| Formula | Space group | Functional | Remark | Result | experimental value |
|---|---|---|---|---|---|
| ordered Hg₀.₅Zn₀.₅O | R3m | PBEsol | - | average volume per atom 14.1 Å^3/atom | - |
| In3Al2P5 | I-4m2 | r²SCAN+D4 | - | electron effective mass m* 0.25 mₑ | - |
| Pb2HgSnSe4 | P2/m | HSE06 | - | density of states N(E) averaged over approximately EF ± 0.2 eV 0.058 states/eV per atom | - |
| GeO2 | Pnma | SevenNet-0 (machine-learned potential) | without LO-TO splitting | highest Γ-point phonon frequency 753 cm⁻¹ | GeO2 (rutile-type, P42/mnm): highest zone-centre phonon = 873 cm⁻¹ (300 K, micro-Raman spectroscopy) |
| NbCr3 | Immm | HSE06 | - | calculated Eg 0.00 eV | - |
| MgHgS2 | R-3m | PBEsol+D3(BJ) | - | average volume per atom 22.9 Å^3/atom | - |
| Fe₃CrV₄ | C2 | HSE06 | - | calculated Eg 0.00 eV | - |
| CaZrPbO5 | P-1 | r2SCAN | - | lowest optical phonon frequency at Γ (imaginary shown as negative) 61.61 cm⁻¹; relative permittivity εr (electronic contribution, averaged over directions) 4.758; static refractive index n(0) averaged over directions 2.181 | - |